rhombohedral bismuth ferrite, at 5 GPa / PBE / largest spin moment on one atom: 3.653 μB [expt.: BiFeO3 (R3c) at ambient pressure: ordered moment = 3.75 μB (for Fe)]
CaRu2SnO6 (space group R32) / PBE / calculated band gap: 0.00 eV
Sc3SnC (space group Pm-3m) / r2SCAN / density of states within about 0.2 eV of the Fermi level: 0.483 states/eV per atom
copper gallium oxide (space group P3m1, No. 156) / SevenNet-0 (machine-learned potential) / bulk modulus: 112 GPa [expt.: CuGaO2 (delafossite, R-3m): bulk modulus = 202 GPa (powder)]
Li2MgNi (space group P-43m, No. 215) / PBE / magnetic moment: 0.00 μB/atom
ordered Hf0.5Zr0.5GeSi (space group C2, No. 5) / PBE / density: 7.558 g/cm³ / mean distance to the nearest neighbour: 2.694 Å / lattice constant a: 5.179 Å / lattice constant b: 8.818 Å / lattice constant c: 5.220 Å / β of the conventional cell: 119.7 °
Gd3PtGe2 (space group Pnma) / PBE+U / formation energy: -0.93 eV/atom
Pt (space group Fm-3m), at 3 GPa / r2SCAN / volume: 15.2 Å³/atom [expt.: Pt (Fm-3m) at ambient pressure: volume = 15.09 Å³/atom (diffraction)]